{"formula": "NbPS", "sg": "Immm", "xc": "DFT-r2SCAN", "transport spin polarization (negative if minority spins dominate) [%]": 0.0}
{"formula": "cubic sodium tantalate", "sg": "Pm3̄m", "xc": "r²SCAN+rVV10", "minimum optical vibrational frequency [1/cm]": -67, "highest Γ-point phonon frequency including LO–TO splitting [1/cm]": 885}
{"formula": "defect chalcopyrite mercury thiogallate", "xc": "DFT-r2SCAN", "highest hole effective mass in any crystal direction [m_0]": 1.38, "vertical energy spacing from the valence band edge to the next band below [eV]": 0.00, "smallest direct gap between the first and second conduction bands near the band edge [eV]": 1.89, "closest approach in energy of the top valence band to the next lower band around the VBM [eV]": 0.00, "abs(Ec↑ − Ec↓) [eV]": 0.00, "energy separation between the VBM and the opposite-spin valence band edge [eV]": 0.00}
{"formula": "HfOF2", "sg": "P4/mmm", "xc": "DFT-r2SCAN", "ΔHf [eV atom⁻¹]": -3.81}
{"formula": "Th3Al2C", "sg": "P4132", "xc": "DFT-r2SCAN", "net spin moment [μ_B/atom]": 0.00}
{"formula": "KCuH₂", "sg": "C2/c", "xc": "DFT-HSE06", "calculated E_gap [eV]": 2.51}
{"formula": "BaMg₂CoH₈", "sg": "P3̄m1", "xc": "r²SCAN+rVV10", "smallest eigenvalue of the plasma frequency tensor [eV]": 2.75, "flat-surface solar absorptance [%]": 67, "−ε′/ε″ (633 nm)": 0.00, "optical reflectance for 633 nm light [%]": 10, "visible light transmittance of a film 10 nm thick [%]": 93, "polarised reflectance contrast ΔR at 633 nm [points]": 24}
{"formula": "K₃TlF₄", "sg": "Fmm2", "xc": "DFT-r2SCAN", "ΔHf [eV atom⁻¹]": -2.65}
{"formula": "NaBeF3", "sg": "P-1", "xc": "DFT-HSE06", "calculated E_gap [eV]": 9.58}
{"formula": "CsSn₂Cl₅", "sg": "Ima2", "xc": "DFT-HSE06", "calculated E_gap [eV]": 3.94}
{"formula": "PdTe", "sg": "P4/nmm", "xc": "DFT-r2SCAN", "atomic volume [Å³ per atom]": 23.1, "expt.": "PdTe (P63/mmc): volume 21.17 Å³/atom (diffraction)"}
{"formula": "CaCdCl₄", "sg": "R3̄m", "xc": "r²SCAN+rVV10", "atomic volume [Å³ per atom]": 26.0}
{"formula": "CaZnN", "sg": "P4/nmm", "xc": "r²SCAN+rVV10", "atomic volume [Å³ per atom]": 15.4}
{"formula": "KBeAs", "sg": "P4/nmm", "xc": "DFT-HSE06", "calculated E_gap [eV]": 1.63}
{"formula": "Föppl-structure lithium peroxide", "xc": "DFT-r2SCAN", "net spin moment [μ_B/atom]": 0.00}
{"formula": "Mg3AuAl2", "sg": "Pmma", "xc": "DFT-PBEsol", "net spin moment [μ_B/atom]": 0.00}